Simulation summary

[r²SCAN] Na3Bi (space group Fm-3m), at 2 GPa: electron effective mass = 0.05 m₀
[MACE-MPA-0 (machine-learned potential)] HfZr3S8 (hafnium zirconium sulfide) (space group R-3m) (remark: without LO-TO splitting): maximum zone-center phonon frequency (no LO-TO splitting) = 327 cm-1
[PBE0@PBE] orthorhombic tridymite (SiO2) (space group C2221), +1.12% shear strain between [001] and [010]: calculated smallest valence-to-conduction band gap at the same k-point = 8.061 eV [expt.: unstrained SiO2 (P42/mnm): optical gap = 8.75 eV (single crystal, 290 K, optical absorption threshold)]
[Stillinger-Weber (force field)] HgZnS2 (mercury zinc sulfide) (space group P3m1), +1% biaxial strain in the (10-10) plane: wavenumber of the lowest-lying optical phonon at the Brillouin zone centre (negative if imaginary) = 68.73 cm-1
[PBEsol] Cs2MnF6 (cesium manganese fluoride) (space group Fm-3m): mass density = 4.142 g/cm^3, ⟨dNN⟩ = 2.117 Å, cell parameter a = 8.867 Å, average distance from the Cs site to its 12 nearest neighbors = 3.160 Å [expt.: density = 4.068 g/cm³ (K2PtCl6 type, X-ray density), a = 8.92 Å (K2PtCl6 type)]
[PBE] PdZnP4 (palladium zinc phosphide) (space group Pc), -3% uniaxial strain along [001], other dimensions held: hole effective mass mh* harmonically averaged over directions = 0.551 m₀
[PBEsol] CsSnBrI2 perovskite (space group P4/mmm), +1.5% biaxial strain in the (001) plane (remark: doubtful: the gap is so narrow that the bands may be inverted): hole effective mass mh* harmonically averaged over directions = 0.028 m₀
[PBE] Cs2AuCl4 (cesium gold chloride) (space group I4/mmm): formation energy per atom = -1.46 eV atom⁻¹